Simulation summary

At the DFT-PBE level, MnBi in P63/mmc shows a mean atomic volume of 23.0 A^3/atom. As measured, it has a volume of 24.50 Å³/atom (diffraction).
According to DFT (LDA), HfPbGeSiO8 in P-1 has a formation energy per atom of -2.39 eV atom⁻¹.
According to DFT-PBE, the (111) surface of vacancy-ordered double perovskite Rb2TeCl6 in Fm-3m (12.2 Å film) has an EA of 3.54 eV.
According to Stillinger-Weber (force field), Cd2Hg2SeTe3 in R3m has a B0 of 45 GPa.
At the SevenNet-l3i5 (machine-learned potential) level, Mo3WSi8 in Immm (remark: without LO-TO splitting) shows a maximum zone-center phonon frequency (no LO-TO splitting) of 474 1/cm.
At the DFT-PBEsol level, Ge substituting for In (site 1 of 2) in ScIn2AlO6 in R3 (12.5% Ge) shows a lattice constant a of 5.255 Å, a lattice parameter c of 14.09 Å, an average distance from the impurity site to the 6 nearest atoms of 2.173 Å and a ΔV/V (per-atom volumes) of -0.370 %.
According to EAM (force field), the (111) α-Al surface (7.0 Å film) has a surface energy of 0.87 J m-2. As measured, Al (Fm-3m) has a mean surface energy of 0.98 J/m².
At the MACE-MPA-0 (machine-learned potential) level, neutral O at an interstitial site (O_{i}) in ZrTaC2 in P4/mmm (32-atom cell, from the pure elements) (remark: doubtful) shows a defect formation energy of 0.95 eV.